First-principles data

| compound | space group | method | remark | volume [Å³/atom] | lab value |
|---|---|---|---|---|---|
| CsAgCl2 | P4/nmm | GGA-PBEsol | - | 30.0 | CsAgCl2 (Cmcm): volume 29.84 Å³/atom (diffraction) |
| V4Co3Ru | Im-3m | HSE | - | 12.5 | - |
| La2HfZrPt2 | Ibam | GGA-PBEsol | - | 24.9 | - |
| ordered Hg0.4Zn0.1Cd0.5S0.6Te0.4 | Cm | SevenNet-0 (machine-learned potential) | - | 29.6 | - |
| Fe9Al2Ga | Immm | PET-OMat-S (machine-learned potential) | - | 11.8 | - |
| Sc3Ru2Al | P4/mmm | PET-OMAD-S (machine-learned potential) | - | 16.9 | - |
| ordered In0.2Al0.8P0.4As0.6 | Cm | r²SCAN | - | 22.9 | - |
| W2Re3S6Se4 | Cm | rev-vdW-DF2 | - | 18.9 | - |
| InGa2PSb2 | Cm | PET-OMAD-S (machine-learned potential) | - | 27.1 | - |
| SrGeSe3 | C2/m | GGA-PBEsol | - | 27.0 | - |
| ZrH2S2 | C2/m | r2SCAN+D3(BJ) | doubtful | 19.4 | - |
| CsI2Br | Pnma | HSE | - | 47.5 | - |